Calculated properties

SCAN predicts that B2 ScAg has a volume per atom of 20 Å3/atom. Measurements on it find a volume of 19.86 Å³/atom (diffraction).
optB86b-vdW predicts that Ni3S2 [R32] has a volume per atom of 13 Å3/atom. Experiment gives Ni3S2 (R32) a volume of 13.50 Å³/atom (diffraction).
LDA gives rutile-type IrO2 a volume per atom of 10 Å3/atom. In the lab, IrO2 (P42/mnm) shows a volume of 10.68 Å³/atom (diffraction).
BLYP gives LiMnPO4 [Pnma] a volume per atom of 11 Å3/atom. When it is measured, the volume is 10.81 Å³/atom (diffraction).
BEEF-vdW gives spinel NiCr2O4 [Fd-3m] a volume per atom of 11 Å3/atom. Measurements on it find a volume of 10.24 Å³/atom (302 K, diffraction).
PBEsol predicts that NdB6 [Pm-3m] has a volume per atom of 10 Å3/atom. In the lab, it shows a volume of 10.05 Å³/atom (diffraction).
revPBE+D3 gives AgAsSe2 [R-3m] a volume per atom of 20 Å3/atom. As measured, it has a volume of 22.54 Å³/atom (diffraction).
BEEF-vdW predicts that chalcopyrite CuAlS2 [I-42d] has a volume per atom of 19 Å3/atom. In the lab, it shows a volume of 18.57 Å³/atom (diffraction).
BEEF-vdW predicts that LaCuOTe [P4/nmm] has a volume per atom of 21 Å3/atom.
rev-vdW-DF2 predicts that AlBr3 [P21/c] has a volume per atom of 32 Å3/atom. Measurements on AlBr3 (P21/c) find a volume of 34.16 Å³/atom (293 K, diffraction).
optB86b-vdW gives phenakite-type Li2BeF4 a volume per atom of 11 Å3/atom. Experimentally, it has a volume of 10.82 Å³/atom (diffraction).
r2SCAN+D4 predicts that Zn3As2 [P42/nmc] has a volume per atom of 20 Å3/atom. As measured, it has a volume of 20.33 Å³/atom (diffraction).
SCAN gives CsBi3Se5 [Pnma] a volume per atom of 33 Å3/atom. Experiment gives it a volume of 32.86 Å³/atom (293 K, diffraction).
revPBE+D3 gives NaLuS2 [R-3m] a volume per atom of 21 Å3/atom. Experimentally, it has a volume of 21.49 Å³/atom (293 K, diffraction).
LDA gives rhombohedral perovskite PrAlO3 a volume per atom of 10 Å3/atom. As measured, PrAlO3 (R-3c) has a volume of 10.78 Å³/atom (diffraction).
OFR2 predicts that Nb [Im-3m] has a volume per atom of 18 Å3/atom. When Nb (Im-3m) is measured, the volume is 18.07 Å³/atom (diffraction).